1. trigonal PtFe2Mn3 (P3m1): SCAN (remark: not the ground state) magnetization M 2.93 μ_B/atom
2. orthorhombic PbNiHf (Pnma): PET-OMat-S (machine-learned potential) ΔHf -0.12 eV per atom
3. cubic Pt7Cr (Fm-3m): PBEsol+DMFT largest paramagnetic-state d-shell local moment at long times 4.043 μB, largest instantaneous d-shell magnetic moment 4.176 μB
4. monoclinic C4H8N2Se4 (C2/m): r2SCAN+D3(BJ) ΔHf 0.06 eV per atom
5. FeRhNi2 (P4/mmm): LDA magnetization M 1.17 μ_B/atom
6. ZrSnSe2Te2 (P2/m): LDA ΔHf -0.64 eV per atom
7. triclinic Pt4Cr (P-1): PBEsol+DMFT calculated VBM–CBM gap 0.00 eV
8. monoclinic Pt2HfSe4Te2 (Cm): r2SCAN+D3(BJ) volume 24.4 Å3/atom
9. monoclinic NbAlO4, shear strain of +3% between the [100] and [010] directions: PBEsol (remark: doubtful) harmonic average of the effective mass of holes over crystal directions 2.840 m₀
10. YAuOS (Cmme), -1% biaxial strain in the (001) plane: OFR2 electron effective mass 3.04 m₀
11. tetragonal ordered Ta0.75Nb0.25Ru (I4/mmm), -1.6% [110] uniaxial strain: PBEsol density of electronic states g(E) within roughly 0.2 eV on either side of the Fermi level 0.796 states/eV per atom, elastic strain energy 4.258 meV/atom, uniaxial normal stress (compression negative) -5.474 GPa
12. trigonal CuNaBrI (P3m1): WC volume 30.8 Å3/atom
13. tetragonal PtCo2FeN (P4/mmm): SevenNet-0 (machine-learned potential) wavenumber of the lowest-lying optical phonon at the Brillouin zone centre (negative if imaginary) 90.54 1/cm
14. TaAl2 (Fddd): r2SCAN volume 16.5 Å3/atom
15. triclinic TiSOCl6 (P-1): r2SCAN+D3(BJ) volume 24.3 Å3/atom
16. monoclinic IrCs4S4 (C2/m), +1.5% [100] uniaxial strain: r2SCAN+D3(BJ) (remark: not the ground state) volume 34.6 Å3/atom
17. MnSbS2Br (C2/m): r2SCAN largest on-site spin moment 4.483 μB
18. monoclinic GaRb6BAs4 (C2): HSE06 ρ_calc 3.192 g/cm³, average nearest-neighbour interatomic distance 2.744 Å, lattice parameter a 10.94 Å, lattice parameter b 9.740 Å, c lattice constant 9.215 Å, lattice parameter β (conventional cell) 108.9 degrees
19. tetragonal Sn2CrO6 (P42/mnm), -1.6% [110] uniaxial strain: r2SCAN ⟨ε⊥⟩ 0.266 %
20. monoclinic Sn3SSeTe (C2), C2-type order, 71% pairs of dissimilar atoms: r2SCAN+rVV10 (remark: doubtful: it includes the strain energy of another functional's geometry) relative energy E_rel (reference: Imm2 ordering) -4.111 meV/atom
21. monoclinic TaMo2WO8 (P2/m): HSE06 calculated VBM–CBM gap 0.00 eV
22. orthorhombic Pd3Ti3Ge2Si (Imm2): r2SCAN (remark: doubtful) electron effective mass 1.18 m₀
23. trigonal Pb2Sn4STe5 (P3m1), +3% [11-20] uniaxial strain: MACE-MPA-0 (machine-learned potential) volume 32.9 Å3/atom
24. LaZn4Ga2 (Cmmm): r2SCAN+SOC (remark: doubtful: it includes the strain energy of another functional's geometry) ΔHf -0.38 eV per atom
25. hexagonal V2Sc (P6/mmm), biaxially strained by +2% in the (0001) plane: r2SCAN strain along the (0001) plane normal -1.364 %
26. rhombohedral Sb: optB88-vdW volume 33.1 Å3/atom; vs measured: volume 30.14 Å³/atom (diffraction)
27. hexagonal Ga4Pd2Sc3 (P-6): PBEsol bulk modulus K 110 GPa
28. cubic NbErPb2O6 (Fm-3m): r2SCAN+SOC largest on-site spin moment 2.853 μB, maximum absolute local orbital moment 2.742 μB
29. MnRu2Li (R-3m): TASK magnetization M 0.00 μ_B/atom
30. cubic Ni3MnS4 (P-43m): GAM density of electronic states g(E) within roughly 0.2 eV on either side of the Fermi level 0.492 states/eV per atom, modulus of rigidity (Hill average) 33.09 GPa, Young's modulus E in the Hill approximation 84.53 GPa, C11 127.0 GPa, C12 31.39 GPa, C44 25.76 GPa
31. trigonal AgRbSiF6 (P312): LDA bulk modulus K 35 GPa
32. cubic CrRb3Te4 (I-43m), biaxially strained by -1% in the (001) plane: SOGGA calculated VBM–CBM gap 0.00 eV